DFT results

We ran r²SCAN on ordered Hg₀.₅Zn₀.₅Se (P6₃mc) (remark: doubtful: the gap is so narrow that the bands may be inverted) and found that its electron effective mass m* is 0.03 mₑ.
We ran PET-OMat-S (machine-learned potential) on Sr2InSbN4 (C2/m) (+1.5% biaxial strain in the (001) plane) and found that its strain energy Es is 4.203 meV/atom and its average in-plane normal stress (+ tensile, − compressive) is 2.909 GPa.
When CsCl-type RuTi (ε_[110] = -2.4%, uniaxial) is calculated with GGA-PBE, the cell volume per atom is 14 Å^3/atom. Experimentally, unstrained RuTi (Pm-3m) has a volume of 14.42 Å³/atom (diffraction).
We ran GGA-PBE on Mn₄DySb₁₂ (Im-3) and found that its unit-cell parameter a is 9.318 Å.
When PtHfSe₄ (P2/m) is calculated with PBE+D3(BJ), the unit-cell parameter a is 5.894 Å, the cell length b is 3.741 Å, the c lattice constant is 6.100 Å, the volumetric mass density is 8.518 g/cm^3, the average nearest-neighbor distance ⟨dNN⟩ is 2.574 Å and the cell angle beta (conventional cell) is 92.27 °.
When Al₃InZn₂O₈ (R-3m) is calculated with r²SCAN, the cell volume per atom is 10 Å^3/atom.
We ran GGA-PBEsol on Li8CrO6 (R-3) (remark: doubtful) and found that its density of states within about 0.4 eV of the Fermi energy is 0.237 states/eV per atom and its spin polarisation near the Fermi level is 100 %.
When zinc-blende ScN (F-43m) is calculated with DFT-LDA, the average ε∞ is 6.752. Experimentally, ScN (Fm-3m) has an electronic permittivity of 8.3 (film, spectroscopic ellipsometry).